Computed values

- SrMg (Pm-3m, cubic): r2SCAN+D4 mean atomic volume 36.6 Å^3/atom
- Ge5Si3 (Pmm2, orthorhombic), +1.5% axial strain along [100] at fixed cross-section: Tersoff (force field) E_strain 2.511 meV/atom, uniaxial stress (tension positive) 2.454 GPa
- Sc2InN3 (C2/m): LDA mean atomic volume 11.4 Å^3/atom
- Sr2NBr (R-3m): PBEsol calculated density 4.680 g/cc, avg. NN distance rNN 2.764 Å, unit-cell edge length a 3.893 Å, c-axis length 21.83 Å, avg. NN distance at the Sr site (3 neighbors) 2.612 Å [measured: a = 3.932, c = 21.838 Å (diffraction)]
- CoNiB2 (P21/m), -0.8% uniaxial strain along [001]: PBE (remark: doubtful: the average over energy may be far from the value at the Fermi level itself, and can even change the other way) mean density of states in a window of roughly ±0.2 eV centred on EF 0.463 states/eV per atom
- Sr2HfTiO6 (Amm2), +1.5% shear strain between [001] and [100]: WC conduction-band effective mass 1.75 m0
- PbTi2ZrS6 (P4/mmm, tetragonal): PBE ΔHf -0.79 eV/atom
- YScB2O6 (R-3), +2% biaxial strain in the (0001) plane: PBE conduction-band effective mass 1.72 m0
- LiPbAlBi2 (Pmmm, orthorhombic): LDA first-shell Pb bond distance (max.) 3.432 Å
- Cs3Bi7Se12 (Cm, monoclinic), +2% axial strain along [100] at fixed cross-section: PBEsol orientationally averaged effective hole mass (harmonic average) 0.327 m0, E_strain 1.705 meV/atom, uniaxial stress (tension positive) 0.835 GPa
- MnFeCo6 (P4/mmm, tetragonal): MEAM (force field) softest optical mode frequency at q = 0 (negative if unstable) 136.2 1/cm
- Co2GeSi (P4/mmm): PBE mean density of states in a window of roughly ±0.2 eV centred on EF 0.750 states/eV per atom, mean carrier speed at the Fermi energy 2.965 10⁵ m/s, spin polarization near the Fermi level -51.38 %, highest spin magnetic moment among all atomic sites 0.706 Bohr magnetons
- SrAl4 (I4/mmm, tetragonal): revPBE mean density of states in a window of roughly ±0.2 eV centred on EF 0.252 states/eV per atom
- MoSeTe (P-3m1, trigonal), +2% (0001) biaxial strain: GW (G0W0 from PBE) (remark: doubtful) theoretical Eg (direct) 1.422 eV
- Pt5PdGe2Si (Amm2, orthorhombic): SevenNet-0 (machine-learned potential) mean atomic volume 15.6 Å^3/atom
- ScGa2AlO6 (R3, rhombohedral), R3 chemical order, 23% hetero-pairs: revPBE (remark: doubtful: it includes the strain energy of another functional's geometry) E_rel (reference: R3 ordering, 46% unlike pairs) -4.054 meV/atom